DFT results

BaSrHfZrO6 (P2/m) was studied in DFT-LDA (remark: doubtful: it includes the strain energy of another functional's geometry), where its energy of formation equals -3.73 eV/atom. Within DFT (PBEsol), the (001) surface plane of Ta2NbC3 (I4/mmm) (20.0 Å film) is found to have a mean distance to the nearest neighbour of 2.181 Å, a distance between the film's outermost nuclei of 17.96 Å and a shortest distance between two atoms of 2.066 Å. The (110) surface plane of BC8 Ge (9.7 Å film, hydrogen-capped) was studied in DFT-LDA, where its distance between the film's outermost nuclei other than H equals 9.326 Å and its shortest distance between two atoms other than H equals 2.394 Å. Within HSE06 hybrid DFT, AlVC2 (P63mc) is found to have a calculated smallest direct gap of 1.442 eV. Within DFT (PBE), the (110) surface of ZnO (F-43m) (8.2 Å film) is found to have a surface energy of 0.88 J/m2. A neutral carbon vacancy in Si3C (P-4m2) (32-atom cell, C-rich) was studied in DFT (PBE), where its defect formation energy equals 1.12 eV. NbP (I41md) was studied in DFT (PBE), where its energy of formation equals -1.04 eV/atom. Within r2SCAN meta-GGA, the (110) surface plane of FeNiP4 (P2/m) (5.0 Å film) (remark: doubtful) is found to have a work function of 4.68 eV. PbCdSnTe3 (P3m1) was studied in DFT (PBEsol), where its lowest optical phonon at the zone centre (negative if imaginary) equals 51.96 cm⁻¹. Ag2CoSn (P4/nmm) was studied in DFT (PBEsol), where its volume equals 16.0 Å³/atom. Tin replacing aluminum (site 4 of 4) in ordered In0.5Al0.5P (P1) (1 in 8) was studied in PBE+D3(BJ) (remark: doubtful: it includes the strain energy of another functional's geometry), where its substitution energy equals 2.03 eV. TaSnS2 (P63/mmc) was studied in optB88-vdW (remark: doubtful), where its density of states within about 0.4 eV of the Fermi level equals 0.272 states/eV per atom. In experiments on GeO2 (P3121), the volume is 13.54 Å³/atom (298 K, diffraction). Within SevenNet-l3i5 (machine-learned potential), α-quartz GeO2 is found to have a volume of 14.4 Å³/atom. The (100) surface plane of CdAl2 (Immm) (4.3 Å film) was studied in RPBE, where its work function equals 4.00 eV. Niobium replacing tantalum (site 2 of 2) in TiTa3C4 (Pmmm) (1 in 12) was studied in r2SCAN meta-GGA, where its substitution energy equals 0.11 eV. Within r2SCAN meta-GGA, a freestanding sheet of YCI is found to have a work function of 4.41 eV. Within r2SCAN+rVV10, the (001) surface plane of NbPS (Immm) (6.0 Å film) is found to have a density of states within about 0.2 eV of the Fermi level of 0.454 states/eV per atom. The (111) surface plane of CaF2-type NiSi2 (6.2 Å film) was studied in DFT (PBE) (remark: doubtful: it includes the strain energy of another functional's geometry), where its surface energy equals 1.07 J/m2. The (100) surface plane of LiFeAs (P4/nmm) (7.6 Å film) was studied in DFT (PBE), where its surface energy equals 1.14 J/m2. A freestanding sheet of PbSnO2 (P4mm) (3 layers) was studied in r2SCAN meta-GGA (remark: doubtful), where its ionization energy equals 5.74 eV. Antimony replacing tin in TiSn2Se6 (P-3m1) (1 in 8) was studied in DFT-LDA (remark: doubtful), where its net spin moment of the cell equals 0.397 μB and its largest spin moment on one atom equals 0.034 μB. Within PBEsol+D3(BJ), potassium replacing sodium in B1 NaF (1 in 16) is found to have a substitution energy of 0.30 eV. Within PBE+D3(BJ), carbon replacing nitrogen (site 4 of 4) in Ge2SiN4 (R3m) (6.25% C) (remark: doubtful) is found to have a net spin moment of the cell of 0.369 μB and a largest spin moment on one atom of 0.100 μB. Within DFT (PBE), the (10-10) surface plane of RhCo (R-3m) (6.1 Å film) is found to have a calculated band gap of 0.00 eV.